PBE+U run on AsCoCuO4 in Cmcm finished: largest single-site spin moment (m_max) = 2.730 μB
DFT (r2SCAN) run on NaYMn2O6 in Pmn21 finished: largest single-site spin moment (m_max) = 2.870 μB
r2SCAN+rVV10 run on HfO4V in Cmmm, +1.6% uniaxial strain along [100] finished: largest single-site spin moment (m_max) = 1.015 μB
PBE+U run on CrO5Os in C2/c finished: largest single-site spin moment (m_max) = 1.980 μB
DFT (r2SCAN) run on CaMn3O6Pt in R-3c finished: largest single-site spin moment (m_max) = 4.510 μB
PBE+U run on AgF6LiMn2 in P2_1/m finished: largest single-site spin moment (m_max) = 4.670 μB
DFT (PBE) run on CrKSe2 in R-3m finished: largest single-site spin moment (m_max) = 3.036 μB
DFT (PBE) run on As4LaMn4Rb in C2/m finished: largest single-site spin moment (m_max) = 3.447 μB
PBE+U run on F10MgMn2 in C2 finished: largest single-site spin moment (m_max) = 2.910 μB
DFT (PBE) run on Au9B5Cr3 in Amm2 finished: largest single-site spin moment (m_max) = 3.040 μB
TPSS run on MnPtS2 in C2/m finished: largest single-site spin moment (m_max) = 4.183 μB
DFT (PBEsol) run on Fe2GeO4 in Fd-3m, spins alternating (001) planes finished: largest single-site spin moment (m_max) = 3.512 μB, E − E_FM (reference started ferromagnetic) = 162.2 meV per Fe atom [experiment: Fe2GeO4 (Fd-3m): ordered moment 4.05 μB (for Fe, 1.8 K, neutron powder diffraction)]
DFT (r2SCAN) run on FeMnP2Se6, two-dimensional structure, on the lattice of MnFeP2S6 finished: largest single-site spin moment (m_max) = 4.219 μB
DFT (PBE) run on NiO3Zn2 in P-3m1, -2% biaxial strain in the (0001) plane finished: largest single-site spin moment (m_max) = 1.530 μB, strain energy = 7.193 meV atom⁻¹, average in-plane stress (tensile positive) = -5.940 GPa
PBEsol+U run on BiFe2AlO6 in R3, +3.6% shear strain between [1-100] and [0001] finished: largest single-site spin moment (m_max) = 4.277 μB
PBE+U run on ordered MnZr0.5Ti0.5O3 in R3 finished: largest single-site spin moment (m_max) = 4.528 μB